Computed values

B2 ScRu | LDA | volume: 15.4 Å³/atom; vs observed: volume = 16.43 Å³/atom (diffraction)
Sc3WZn2 [P4/mmm, No. 123] | HSE06 (remark: doubtful: it relaxed to a cell whose proportions differ from the given one's by over 8%) | volume: 18.7 Å³/atom
ordered Sn0.375Si0.375Ge0.25 [Cm, No. 8] | LDA | volume: 24.8 Å³/atom
HgPb2Cl4 [C2/m, No. 12] | PBEsol | volume: 34.5 Å³/atom
Ra3SrTe4 [Cmmm, No. 65] | PBEsol | volume: 43.2 Å³/atom
ordered GaSb0.25P0.75 [P-43m, No. 215] | PET-MAD-S 1.6 (machine-learned potential) | volume: 22.2 Å³/atom
AuSn [P-6m2] | LAK | volume: 26.7 Å³/atom; vs observed: AuSn (P63/mmc): volume = 22.35 Å³/atom (diffraction)
NaS2F2 [C2/m, No. 12] | PBEsol | volume: 16.4 Å³/atom
Cd2SnSiAs4 [I-4, No. 82] | LDA | volume: 25.2 Å³/atom
Pt6GaSb [Fm-3m, No. 225] | PET-OMat-S (machine-learned potential) | volume: 16.1 Å³/atom
Al4NSb3 [I-42m, No. 121], uniaxially strained by +4.5% along [110] | HSE06 | volume: 23.1 Å³/atom
Pd5Hg [Cmmm, No. 65] | PBEsol | volume: 15.3 Å³/atom